Calculated properties

Calculations on TiNbAlN (titanium niobium aluminum nitride) [P-6m2, no. 187] with SevenNet-l3i5 (machine-learned potential) yield a Hill shear modulus of 74.29 GPa, a Young's modulus (Voigt–Reuss–Hill average) of 195.3 GPa, a single-crystal elastic constant C11 of 265.1 GPa, a single-crystal elastic constant C12 of 119.3 GPa, a single-crystal elastic constant C13 of 128.3 GPa and a single-crystal elastic constant C33 of 297.9 GPa.

Calculations on LaCN2Cl [P21/m, no. 11] with optPBE-vdW yield a Hill shear modulus of 36.00 GPa, a Young's modulus (Voigt–Reuss–Hill average) of 93.50 GPa, a νH of 0.299, a longitudinal sound speed in the polycrystalline material of 5.359 km s⁻¹, a transverse acoustic velocity vT in polycrystalline form of 2.872 km s⁻¹ and a θD from elastic constants of 376.5 K.

Calculations on Ta2V2C3 (tantalum vanadium carbide) [C2/m, no. 12] with PET-OMAD-S (machine-learned potential) yield a Hill shear modulus of 141.6 GPa, a Young's modulus (Voigt–Reuss–Hill average) of 354.1 GPa, a νH of 0.251, a longitudinal sound speed in the polycrystalline material of 6.301 km s⁻¹, a transverse acoustic velocity vT in polycrystalline form of 3.634 km s⁻¹ and a θD from elastic constants of 539.2 K.

Calculations on InAsO4 [I41/amd, no. 141] with MACE-MPA-0+D3(BJ) (machine-learned potential) yield a Hill shear modulus of 49.01 GPa, a Young's modulus (Voigt–Reuss–Hill average) of 131.1 GPa, a single-crystal elastic constant C11 of 192.5 GPa, a single-crystal elastic constant C12 of 59.49 GPa, a single-crystal elastic constant C13 of 112.8 GPa and a single-crystal elastic constant C33 of 337.4 GPa.

With PET-OMat-S (machine-learned potential), we obtain for intermetallic Sc2Pd3Sn2 [R3m, no. 160] a Hill shear modulus of 20.20 GPa, a Young's modulus (Voigt–Reuss–Hill average) of 56.86 GPa, a single-crystal elastic constant C11 of 148.9 GPa, a single-crystal elastic constant C12 of 98.15 GPa, a single-crystal elastic constant C13 of 68.76 GPa and a single-crystal elastic constant C33 of 151.9 GPa.

With MACE-MPA-0 (machine-learned potential), we obtain for Hf2Zr2S3O3 [Cm, no. 8] a Hill shear modulus of 39.83 GPa, a Young's modulus (Voigt–Reuss–Hill average) of 102.0 GPa, a max. Γ phonon freq. (computed cell) of 391.8 cm⁻¹, a νH of 0.281, a longitudinal sound speed in the polycrystalline material of 4.265 km s⁻¹ and a transverse acoustic velocity vT in polycrystalline form of 2.355 km s⁻¹.

With PET-OMAD-S (machine-learned potential), we obtain for Mg2Cd4Se5Te [Cm, no. 8] a Hill shear modulus of 13.27 GPa, a Young's modulus (Voigt–Reuss–Hill average) of 36.39 GPa, a νH of 0.371, a longitudinal sound speed in the polycrystalline material of 3.615 km s⁻¹, a transverse acoustic velocity vT in polycrystalline form of 1.637 km s⁻¹ and a θD from elastic constants of 179.9 K.

Calculations on MgAl2Se2S2 [C2, no. 5] with PET-OMat-S+D3(BJ) (machine-learned potential) yield a Hill shear modulus of 21.29 GPa, a Young's modulus (Voigt–Reuss–Hill average) of 55.05 GPa, a max. Γ phonon freq. (computed cell) of 462.9 cm⁻¹, a ΔE_mix vs. I-42m MgAl2Se4 and I-42m MgAl2S4 of 2.341 meV per atom, a νH of 0.293 and a longitudinal sound speed in the polycrystalline material of 4.820 km s⁻¹.

With PET-MAD-S 1.6 (machine-learned potential), we obtain for intermetallic La3IrPt2 [C2/m, no. 12] a Hill shear modulus of 37.13 GPa, a Young's modulus (Voigt–Reuss–Hill average) of 97.13 GPa, a νH of 0.308, a longitudinal sound speed in the polycrystalline material of 3.537 km s⁻¹, a transverse acoustic velocity vT in polycrystalline form of 1.863 km s⁻¹ and a θD from elastic constants of 209.8 K.

Calculations on Cu2HgGeTe2S2 [Fmm2, no. 42] with PET-OMat-S (machine-learned potential) yield a Hill shear modulus of 19.89 GPa, a Young's modulus (Voigt–Reuss–Hill average) of 52.88 GPa, a max. Γ phonon freq. (computed cell) of 297.7 cm⁻¹, a ΔE_mix vs. I-42m Cu2HgGeS4 and I-42m Cu2HgGeTe4 of 41.86 meV per atom, a νH of 0.329 and a longitudinal sound speed in the polycrystalline material of 3.606 km s⁻¹.

Calculations on intermetallic Hf5W [Cmmm, no. 65] with PET-MAD-S 1.6 (machine-learned potential) yield a Hill shear modulus of 51.47 GPa, a Young's modulus (Voigt–Reuss–Hill average) of 131.7 GPa, a max. Γ phonon freq. (computed cell) of 165.2 cm⁻¹, a νH of 0.280, a longitudinal sound speed in the polycrystalline material of 3.453 km s⁻¹ and a transverse acoustic velocity vT in polycrystalline form of 1.910 km s⁻¹.

Calculations on Na2CuCl3 (sodium copper chloride) [I4/mmm, no. 139] with r2SCAN yield a Hill shear modulus of 16.40 GPa, a Young's modulus (Voigt–Reuss–Hill average) of 42.55 GPa, a νH of 0.297, a longitudinal sound speed in the polycrystalline material of 4.355 km s⁻¹, a transverse acoustic velocity vT in polycrystalline form of 2.338 km s⁻¹ and a θD from elastic constants of 286.8 K.

With PET-MAD-S 1.6 (machine-learned potential), we obtain for Cd2Hg8Se3STe6 [Pm, no. 6] a Hill shear modulus of 12.25 GPa, a Young's modulus (Voigt–Reuss–Hill average) of 33.42 GPa, a max. Γ phonon freq. (computed cell) of 224.3 cm⁻¹, a ΔE_mix vs. R3m CdHg4Se2Te3 and R3m CdHg4S2Te3 of 0.483 meV per atom, a νH of 0.364 and a longitudinal sound speed in the polycrystalline material of 2.809 km s⁻¹.

Calculations on Th4N2Bi2SO [C222, no. 21] with MACE-MPA-0 (machine-learned potential) yield a Hill shear modulus of 22.63 GPa, a Young's modulus (Voigt–Reuss–Hill average) of 61.40 GPa, a max. Γ phonon freq. (computed cell) of 452.4 cm⁻¹, a ΔE_mix vs. I-4m2 Th2NBiO and I-4m2 Th2NBiS of -25.14 meV per atom, a νH of 0.357 and a longitudinal sound speed in the polycrystalline material of 3.153 km s⁻¹.

With r2SCAN, we obtain for ST12 Ge a Hill shear modulus of 55.25 GPa, a Young's modulus (Voigt–Reuss–Hill average) of 128.7 GPa, a single-crystal elastic constant C11 of 172.5 GPa, a single-crystal elastic constant C12 of 18.29 GPa, a single-crystal elastic constant C13 of 27.90 GPa and a single-crystal elastic constant C33 of 97.69 GPa. When Ge (Fd-3m) is measured, the shear modulus is 55.3 GPa and the Young's modulus is 132 GPa.

Calculations on intermetallic Fe9PtPd2 [P-3m1, no. 164] with MACE-MPA-0 (machine-learned potential) yield a Hill shear modulus of 40.24 GPa, a Young's modulus (Voigt–Reuss–Hill average) of 110.7 GPa, a single-crystal elastic constant C11 of 237.1 GPa, a single-crystal elastic constant C12 of 115.9 GPa, a single-crystal elastic constant C13 of 91.43 GPa and a single-crystal elastic constant C33 of 259.1 GPa.

Calculations on AlB2PAs2 [Imm2] with PET-OMAD-S (machine-learned potential) yield a Hill shear modulus of 74.94 GPa, a Young's modulus (Voigt–Reuss–Hill average) of 183.9 GPa, a νH of 0.227, a longitudinal sound speed in the polycrystalline material of 7.224 km s⁻¹, a transverse acoustic velocity vT in polycrystalline form of 4.292 km s⁻¹ and a θD from elastic constants of 566.2 K.

With MACE-MPA-0 (machine-learned potential), we obtain for Pb6STeSe4 [Cm] a Hill shear modulus of 21.46 GPa, a Young's modulus (Voigt–Reuss–Hill average) of 55.15 GPa, a max. Γ phonon freq. (computed cell) of 201.3 cm⁻¹, a ΔE_mix vs. C2/m Pb6STe5 and C2/m Pb6SSe5 of 5.226 meV per atom, a νH of 0.285 and a longitudinal sound speed in the polycrystalline material of 3.029 km s⁻¹.

With PET-OMAD-S (machine-learned potential), we obtain for Sc8Bi3SbS4 [Fmm2, no. 42] a Hill shear modulus of 41.82 GPa, a Young's modulus (Voigt–Reuss–Hill average) of 105.4 GPa, a max. Γ phonon freq. (computed cell) of 280.1 cm⁻¹, a ΔE_mix vs. Pmmn Sc2SbS and Pmmn Sc2BiS of 2.058 meV per atom, a νH of 0.260 and a longitudinal sound speed in the polycrystalline material of 4.663 km s⁻¹.

With PET-OMAD-S (machine-learned potential), we obtain for Mo5WGe6Si6 [Amm2] a Hill shear modulus of 144.2 GPa, a Young's modulus (Voigt–Reuss–Hill average) of 344.9 GPa, a max. Γ phonon freq. (computed cell) of 366.5 cm⁻¹, a ΔE_mix vs. Fmm2 WGeSi and Fmm2 MoGeSi of -0.686 meV per atom, a νH of 0.196 and a longitudinal sound speed in the polycrystalline material of 6.768 km s⁻¹.

Calculations on intermetallic Mn8Co [I4/mmm, no. 139] with PET-OMat-S (machine-learned potential) (remark: not the ground state) yield a Hill shear modulus of 81.61 GPa, a Young's modulus (Voigt–Reuss–Hill average) of 191.8 GPa, a single-crystal elastic constant C11 of 241.1 GPa, a single-crystal elastic constant C12 of -26.16 GPa, a single-crystal elastic constant C13 of 74.77 GPa and a single-crystal elastic constant C33 of 157.1 GPa.

With PBEsol, we obtain for BaI4 (barium iodide) [P-1, no. 2] a Hill shear modulus of 5.25 GPa, a Young's modulus (Voigt–Reuss–Hill average) of 13.56 GPa, a νH of 0.291, a longitudinal sound speed in the polycrystalline material of 1.933 km s⁻¹ and a transverse acoustic velocity vT in polycrystalline form of 1.050 km s⁻¹.

Calculations on LaSbO4 [C2/c] with SevenNet-0+D3(BJ) (machine-learned potential) yield a Hill shear modulus of 58.68 GPa, a Young's modulus (Voigt–Reuss–Hill average) of 152.5 GPa, a max. Γ phonon freq. (computed cell) of 683.8 cm⁻¹, a νH of 0.299, a longitudinal sound speed in the polycrystalline material of 5.651 km s⁻¹ and a transverse acoustic velocity vT in polycrystalline form of 3.025 km s⁻¹.

With SevenNet-l3i5 (machine-learned potential), we obtain for ZrTi5Ga2C2 (zirconium titanium gallium carbide) [Amm2, no. 38] a Hill shear modulus of 50.94 GPa, a Young's modulus (Voigt–Reuss–Hill average) of 133.4 GPa, a max. Γ phonon freq. (computed cell) of 572.6 cm⁻¹, a ΔE_mix vs. Cmcm Ti3GaC and Cmcm Zr3GaC of -0.159 meV per atom, a νH of 0.310 and a longitudinal sound speed in the polycrystalline material of 5.780 km s⁻¹.

With PBEsol, we obtain for In3Ga2P2As3 [Cm, no. 8] a Hill shear modulus of 34.34 GPa, a Young's modulus (Voigt–Reuss–Hill average) of 87.55 GPa, a νH of 0.275, a HV (empirical estimate) of 5.186 GPa and a longitudinal sound speed in the polycrystalline material of 4.621 km s⁻¹.

Calculations on FrRbK2Br2Cl2 [P2/m, no. 10] with r2SCAN yield a Hill shear modulus of 7.51 GPa, a Young's modulus (Voigt–Reuss–Hill average) of 19.37 GPa, a ΔE_mix vs. P2/m FrRbK2Cl4 and P2/m FrRbK2Br4 of 4.643 meV per atom, a νH of 0.290, a longitudinal sound speed in the polycrystalline material of 2.761 km s⁻¹ and a transverse acoustic velocity vT in polycrystalline form of 1.503 km s⁻¹.

With MACE-MPA-0 (machine-learned potential), we obtain for Co2AgAl4 [R-3m] a Hill shear modulus of 44.03 GPa, a Young's modulus (Voigt–Reuss–Hill average) of 116.6 GPa, a single-crystal elastic constant C11 of 161.8 GPa, a single-crystal elastic constant C12 of 86.53 GPa, a single-crystal elastic constant C13 of 61.39 GPa and a single-crystal elastic constant C33 of 265.7 GPa.

With PET-OMat-S (machine-learned potential), we obtain for Ba2PtPd [P21/m] a Hill shear modulus of 14.99 GPa, a Young's modulus (Voigt–Reuss–Hill average) of 39.41 GPa, a νH of 0.315, a longitudinal sound speed in the polycrystalline material of 2.686 km s⁻¹, a transverse acoustic velocity vT in polycrystalline form of 1.397 km s⁻¹ and a θD from elastic constants of 147.9 K.

Calculations on TiTa2Nb2C4 (titanium tantalum niobium carbide) [Cm, no. 8] with PET-OMat-S (machine-learned potential) yield a Hill shear modulus of 146.6 GPa, a Young's modulus (Voigt–Reuss–Hill average) of 365.3 GPa, a max. Γ phonon freq. (computed cell) of 718.0 cm⁻¹, a ΔE_mix vs. I4/m TiNb4C4 and I4/m TiTa4C4 of -1.358 meV per atom, a νH of 0.246 and a longitudinal sound speed in the polycrystalline material of 6.718 km s⁻¹.

With PET-OMAD-S (machine-learned potential), we obtain for In2AlGa5P6Sb2 [Cm] a Hill shear modulus of 30.99 GPa, a Young's modulus (Voigt–Reuss–Hill average) of 80.25 GPa, a max. Γ phonon freq. (computed cell) of 427.0 cm⁻¹, a ΔE_mix vs. P3m1 InGa3P3Sb and P3m1 InAl3P3Sb of 13.16 meV per atom, a νH of 0.295 and a HV (empirical estimate) of 4.679 GPa.

Calculations on Hf2Ta3Nb3C8 (hafnium tantalum niobium carbide) [C2/m, no. 12] with PET-OMat-S (machine-learned potential) yield a Hill shear modulus of 177.0 GPa, a Young's modulus (Voigt–Reuss–Hill average) of 438.8 GPa and a νH of 0.239.

Calculations on In3Ga2As3Sb2 [Imm2, no. 44] with PBEsol yield a Hill shear modulus of 25.83 GPa, a Young's modulus (Voigt–Reuss–Hill average) of 66.66 GPa, a νH of 0.290, a HV (empirical estimate) of 3.900 GPa, a longitudinal sound speed in the polycrystalline material of 3.957 km s⁻¹ and a transverse acoustic velocity vT in polycrystalline form of 2.151 km s⁻¹.